{"compound": "MnSb", "space_group": "Cmcm", "method": "SevenNet-l3i5 (machine-learned potential)", "energy of formation [eV/atom]": -0.04, "measured": "MnSb (hexagonal, P63/mmc): formation enthalpy = -27.2 kJ/mol (298 K)"}
{"compound": "triclinic C18H12N4", "space_group": "P-1, No. 2", "method": "HSE06+D3(BJ)", "remark": "doubtful: it includes the strain energy of another functional's geometry", "energy of formation [eV/atom]": 0.11}
{"compound": "monoclinic CoPtPd2Si4", "space_group": "Pm, No. 6", "method": "LDA", "energy of formation [eV/atom]": -0.67}
{"compound": "triclinic Ge2Bi2Te5", "space_group": "P1, No. 1", "system": "ordering with P1 symmetry, 61% of pairs unlike", "method": "GGA-PBEsol", "energy of formation [eV/atom]": -0.11, "measured": "Ge2Bi2Te5 (P-3m1): formation enthalpy = -0.2418 eV/atom (powder, 298 K, EMF of concentration cells)"}
{"compound": "monoclinic AuSn4P2", "space_group": "C2/m, No. 12", "method": "SG4", "energy of formation [eV/atom]": -0.08}
{"compound": "tetragonal Tl2GeTe", "space_group": "I-42d, No. 122", "method": "PET-OMat-S (machine-learned potential)", "energy of formation [eV/atom]": 0.05}
{"compound": "hexagonal Sn4Si2TeSe", "space_group": "P-6m2, No. 187", "method": "HSE", "energy of formation [eV/atom]": 0.10}
{"compound": "monoclinic RuMn3Ag2", "space_group": "Pm, No. 6", "method": "PET-OMat-S (machine-learned potential)", "remark": "doubtful", "energy of formation [eV/atom]": 0.36}
{"compound": "tetragonal TaIrGe", "space_group": "P-42m, No. 111", "method": "optB86b-vdW", "remark": "doubtful: it includes the strain energy of another functional's geometry", "energy of formation [eV/atom]": -0.35}
{"compound": "orthorhombic Sc5Ga3N8", "space_group": "Cmmm, No. 65", "method": "RPA@r2SCAN", "energy of formation [eV/atom]": -1.32}
{"compound": "Ta2WS2Se4", "space_group": "P3m1", "method": "RPA@r2SCAN", "energy of formation [eV/atom]": -0.87}
{"compound": "BaAu2SnSeO3", "space_group": "P1", "method": "r²SCAN", "remark": "doubtful: it includes the strain energy of another functional's geometry", "energy of formation [eV/atom]": -1.19}
{"compound": "BaMg2Ni3", "space_group": "P4/mmm", "method": "AM05", "remark": "doubtful: it includes the strain energy of another functional's geometry", "energy of formation [eV/atom]": 0.14}
{"compound": "trigonal Mo2CoNi2Si4", "space_group": "P3m1, No. 156", "method": "SCAN", "remark": "doubtful: it includes the strain energy of another functional's geometry", "energy of formation [eV/atom]": -0.08}
{"compound": "rhombohedral Cs3TaSeTe3", "space_group": "R3m, No. 160", "method": "PET-OMat-S (machine-learned potential)", "energy of formation [eV/atom]": -0.93}
{"compound": "cubic MgPt2Ga", "space_group": "Fm-3m, No. 225", "method": "r²SCAN", "energy of formation [eV/atom]": -0.75}
{"compound": "monoclinic Li3Cu7", "space_group": "C2/m, No. 12", "method": "GGA-PBEsol", "energy of formation [eV/atom]": -0.01}
{"compound": "trigonal Ge4Sn2S3Te3", "space_group": "P3m1, No. 156", "method": "r²SCAN", "energy of formation [eV/atom]": -0.13}
{"compound": "rhombohedral Zn2CrAl3O8", "space_group": "R-3m, No. 166", "method": "GGA-PBEsol", "energy of formation [eV/atom]": -2.53}
{"compound": "AgScSiSe4", "space_group": "I-4", "method": "r²SCAN", "energy of formation [eV/atom]": -0.85}
{"compound": "rhombohedral MgCdPt3Si", "space_group": "R3m, No. 160", "method": "GGA-PBEsol", "energy of formation [eV/atom]": -0.67}
{"compound": "monoclinic SnGe3Se3Te", "space_group": "Pm, No. 6", "method": "r2SCAN+rVV10", "energy of formation [eV/atom]": -0.19}
{"compound": "triclinic Li2HgSiSeTe3", "space_group": "P1, No. 1", "method": "GGA-PBEsol", "energy of formation [eV/atom]": -0.43}
{"compound": "Pt3Au2Ga2", "space_group": "R-3m", "method": "PET-OMat-S (machine-learned potential)", "energy of formation [eV/atom]": -0.34}
{"compound": "tetragonal TaTi4W5", "space_group": "P4/mmm, No. 123", "method": "HSE", "energy of formation [eV/atom]": 0.15}
{"compound": "cubic RuIr2Ge", "space_group": "Fm-3m, No. 225", "method": "PET-OMat-S (machine-learned potential)", "energy of formation [eV/atom]": 0.37}
{"compound": "monoclinic BiNbO4", "space_group": "P2/c, No. 13", "method": "TPSS", "remark": "doubtful: it includes the strain energy of another functional's geometry", "energy of formation [eV/atom]": -2.15}
{"compound": "ScGe2SbTe5", "space_group": "P3m1", "method": "LDA", "remark": "doubtful: it includes the strain energy of another functional's geometry", "energy of formation [eV/atom]": -0.39}
{"compound": "orthorhombic CaCu2O3", "space_group": "Pmmn, No. 59", "method": "GGA-PBEsol", "energy of formation [eV/atom]": -1.44}
{"compound": "rhombohedral TiNi3", "space_group": "R-3m, No. 166", "method": "r²SCAN", "energy of formation [eV/atom]": -0.47, "measured": "TiNi3 (P63/mmc): formation enthalpy = -140.16 kJ/mol (298 K)"}
{"compound": "Ga4Al3N4As3", "space_group": "Imm2", "method": "r²SCAN", "energy of formation [eV/atom]": -0.59}
{"compound": "hexagonal Zr6ZnBi2", "space_group": "P-62m, No. 189", "method": "SCAN", "remark": "doubtful: it includes the strain energy of another functional's geometry", "energy of formation [eV/atom]": -0.45}